* PdCu2 (C2/m), at 16 GPa: DFT-HSE06 theoretical energy band gap 0.00 eV
* LiAlO2 (P63/mmc), at 8 GPa: GLLB-SC theoretical energy band gap 7.87 eV
* In3GaAl3P7 (R3m): DFT-HSE06 theoretical energy band gap 1.95 eV
* FeMoO6Te (P2_12_12): evGW@r2SCAN (remark: not the ground state) theoretical energy band gap 1.86 eV
* MgCuSb (P63/mmc): DFT-HSE06 theoretical energy band gap 0.00 eV
* B3Ga2N3P2 (I-4m2), at 9 GPa: DFT-r2SCAN theoretical energy band gap 0.00 eV
* Ruddlesden-Popper Ba2O4Sn (I4/mmm), -1% uniaxial strain along [110]: r2SCANh theoretical energy band gap 4.37 eV
* C18H12F4 (P-1): LC-ωPBE theoretical energy band gap 6.67 eV
* WMo2S2Se4 (Cm): rev-vdW-DF2 theoretical energy band gap 0.91 eV
* CuIO2Sr2 (R-3m): DFT-HSE06 theoretical energy band gap 4.16 eV
* monoclinic NiO4W, -1% biaxial strain in the (010) plane: DFT-HSE06 theoretical energy band gap 3.34 eV; vs experiment: unstrained NiO4W (monoclinic wolframite, P2/c): band gap 3.0 eV (powder, 300 K, optical absorption)
* Fe5Ga2Si (I4/mmm), +0.75% biaxial strain in the (001) plane: DFT-r2SCAN theoretical energy band gap 0.00 eV